With DFT (PBEsol), we obtain for In$_{3}$N$_{6}$Sc$_{2}$Y [P3m1] (+2% biaxial strain in the (0001) plane, other dimensions held) (remark: doubtful) a CBM effective mass of 0.51 m₀. Calculations on a sheet of Bi2S3 with DFT (PBEsol) yield a mean nearest-neighbor separation of 2.765 Å, a distance between the outermost atomic planes of 6.594 Å, a cell length a of 3.987 Å and an average S-site bond length (first coordination sphere) of 2.836 Å. Calculations on 312 MAX phase C$_{2}$GeTi$_{3}$ (-1% uniaxial strain along [1-100]) with DFT (PBEsol) yield a mean density of states in a window of roughly ±0.4 eV centred on E$_{F}$ of 0.306 states/eV per atom, a strain energy E$_{s}$ of 1.543 meV/atom and an axial stress under uniaxial loading (tensile positive) of -3.435 GPa. Calculations on ordered In$_{0.5}$Al$_{0.5}$As$_{0.5}$Sb$_{0.5}$ [R3m] (on the lattice of GaAlAsSb) with SevenNet-l3i5 (machine-learned potential) (remark: without LO-TO splitting) yield a highest optical phonon frequency at Γ of 328 cm⁻¹. Calculations on ordered Si$_{0.5}$Sn$_{0.5}$ [P$\bar{3}$m1] with GFN1-xTB (tight binding) yield a mean atomic volume of 26 Å^3/atom. Calculations on CrCuF$_{2}$O$_{2}$ [P2$_{1}$/m] with PBE+U yield a mean atomic volume of 12 Å^3/atom. With DFT (PBEsol), we obtain for Mg2AsH [P4/mmm] a mean density of states in a window of roughly ±0.2 eV centred on E$_{F}$ of 0.085 states/eV per atom, an arithmetic mean of the Voigt and Reuss shear moduli of 40.68 GPa, a VRH Young's modulus of 100.0 GPa, a C$_{11}$ of 116.8 GPa, a C$_{12}$ of 44.95 GPa and a C$_{13}$ of 18.79 GPa. Calculations on BIn$_{3}$N$_{4}$ [Pm] with DFT (PBEsol) yield a mass density of 6.682 g/cc, a mean nearest-neighbor separation of 1.857 Å, a cell length a of 5.328 Å, a cell parameter along the b axis of 3.330 Å, a unit-cell parameter c of 5.761 Å and a β (conventional cell) of 90.79 degrees. In the lab, unstrained AsIn (zinc blende, F-43m) shows a highest zone-centre phonon of 217.3 cm⁻¹ (300 K, Raman). Calculations on AsIn (-4.5% biaxial strain in the (001) plane) with RPBE (remark: without LO-TO splitting) yield a highest optical phonon frequency at Γ of 206 cm⁻¹. Calculations on C$_{3}$Ge$_{3}$Nb$_{2}$Si$_{4}$ [P3m1] with DFT (PBE) yield a mean density of states in a window of roughly ±0.4 eV centred on E$_{F}$ of 0.306 states/eV per atom. Calculations on InGa2AlO6 [R3] (-1.5% biaxial strain in the (0001) plane) with DFT-LDA yield a calculated E$_{gap}$ of 2.5 eV. Measurements on unstrained LiNbO3 (R3c) find a band gap of 4.0 eV (approximate value). With HSE06@PBE, we obtain for paraelectric LiNbO$_{3}$ (-1% biaxial strain in the (0001) plane) a calculated E$_{gap}$ of 4.5 eV. Calculations on TaMoS4 [C2/m] with PBE+D3(BJ) yield a mean atomic volume of 18 Å^3/atom. With DFT (PBEsol), we obtain for O$_{8}$SiZr$_{3}$ [Pmmm] an enthalpy of formation of -3.0 eV per atom. Calculations on O$_{6}$SnTi$_{2}$ [C2] (-1% biaxial strain in the (001) plane) with r2SCAN meta-GGA yield a longest O bond length in the first coordination shell of 1.945 Å and a relative change in the (001) interplanar spacing of 0.033 %. Calculations on ordered CdTe$_{0.5}$Se$_{0.5}$ [P$\bar{4}$m2] (-1.5% biaxial strain in the (001) plane) with bond-order (force field) (remark: without LO-TO splitting) yield a highest optical phonon frequency at Γ of 222 cm⁻¹. With revPBE, we obtain for SeZr [P6$_{3}$/mmc] a mean density of states in a window of roughly ±0.2 eV centred on E$_{F}$ of 0.375 states/eV per atom and a mean Fermi velocity ⟨v$_{F}$⟩ of 4.159 10⁵ m/s. Calculations on Co$_{3}$Fe$_{2}$Pt$_{3}$ [P4mm] (+2.4% biaxial strain in the (001) plane) with DFT (PBEsol) yield a mean atomic volume of 13 Å^3/atom. Calculations on Pt$_{2}$Sb [P4/nmm] with SevenNet-l3i5 (machine-learned potential) yield an enthalpy of formation of -0.3 eV per atom. Calculations on In2GaP3 [Cm] (-1.5% biaxial strain in the (001) plane) with GLLB-SC yield a directionally averaged hole effective mass (harmonic mean) of 0.230 m₀. Calculations on Se$_{5}$TeZn$_{6}$ [P3m1] with DFT (PBE) yield a CBM effective mass of 0.08 m₀. Calculations on beta-tridymite O$_{2}$Si (+3% shear strain between [1-100] and [11-20]) with DFT (PBEsol) yield a mean nearest-neighbor separation of 1.609 Å, a minimum first-shell distance around O of 1.606 Å and a longest O bond length in the first coordination shell of 1.614 Å. With PBE+U, we obtain for Cr$_{2}$Ni$_{2}$O$_{7}$ [C2/m] a cell length a of 6.089 Å, a cell parameter along the b axis of 8.783 Å, a unit-cell parameter c of 5.009 Å and a β (conventional cell) of 100.0 degrees. In experiments on OPb (P4/nmm), the smallest direct gap is 2.84 eV (300 K, optical absorption). Calculations on OPb [P4/nmm] with DFT-LDA yield a calculated smallest valence-to-conduction band gap at the same k-point of 2.019 eV.